Calculated properties

cubic KBaTa₂O₆ (Fm-3m, #225) / DFT-r2SCAN / magnetic moment per atom 0.00 μB/atom
orthorhombic LiGdO₂ (Pnma, #62) / DFT-r2SCAN / computed electronic band gap 4.67 eV
AgZn2InTe4 (I-42m) / r2SCAN+rVV10 / r2SCAN Boltzmann-transport lattice thermal conductivity κ_l along the best-conducting direction at 300 K 3.78 W/m-K
orthorhombic Mg₂HgS₃ (Cmc2₁, #36) / r2SCAN+rVV10 / density 4.07 g/cm3 / formation energy with respect to competing phases 53 meV/atom / cohesive energy per atom 3.43 eV/atom
Ta2Nb5Mo4 (C2/m) / DFT-r2SCAN / shear modulus 59 GPa / elastic modulus 162 GPa
PtS (P42/mmc) / r2SCAN, of the electrons alone, at long wavelengths / Δn 0.730 / refractive index 3.579
monoclinic HfSe₂S (P2₁/m, #11) / DFT-HSE06 / ΔE_f -1.24 eV/atom
X2-YSO (C2/c, #15) / r2SCAN+rVV10 / computed electronic band gap 5.45 eV; vs experimental value: optical gap = 6.69 eV (8 K)
zinc silicate-III / r2SCAN+rVV10 / shear modulus 36 GPa / elastic modulus 95 GPa
rhombohedral Mg₃In₂Se₆ (R-3m, #166), temperature: 900, bands: hse06, carriers: electrons, doping: 19 / AMSET without the carriers' screening of phonons (r2SCAN's bands fitted to HSE06's, with spin-orbit coupling) / electron mobility at 900 K (AMSET) 33 cm2/V·s / second-best-axis μ_n at 900 K computed with AMSET 40 cm2/V·s / Fröhlich scattering fraction for electrons in the impurity-free crystal at 900 K 97 % / 1/τ_POP (electrons, pure crystal, 900 K) 235.8 per ps / electron mobility at n = 10¹⁹ cm⁻³ and 900 K (AMSET) 29 cm2/V·s / AMSET n-type conductivity at 900 K for n = 10¹⁹ cm⁻³ 46 S/cm
monoclinic LaBi₃Te₆ (P2₁/m, #11) / r2SCAN+rVV10 / shear modulus 14 GPa / elastic modulus 36 GPa
orthorhombic MnPd₂ (Pnma, #62), (001) surface plane / DFT-r2SCAN / E_surf 1.75 J/m^2
ScInTe2 (R-3m) / DFT-r2SCAN / V/N 30.8 Å³/atom
monoclinic LaGaTe₂ (P2₁/m, #11) / r2SCANh / computed electronic band gap 1.66 eV
hexagonal MnFeAs (P-62m, #189) / r2SCAN+DMFT at 600 K with a fixed double counting, paramagnetic, with an assumed rate for phonons / dc resistivity ρ at T = 600 K (DMFT) 238 μΩ cm / S(600 K) from paramagnetic DMFT -6 μV K⁻¹
Ga7Pb2 (P-31m) / DFT-r2SCAN / ΔE_f 0.16 eV/atom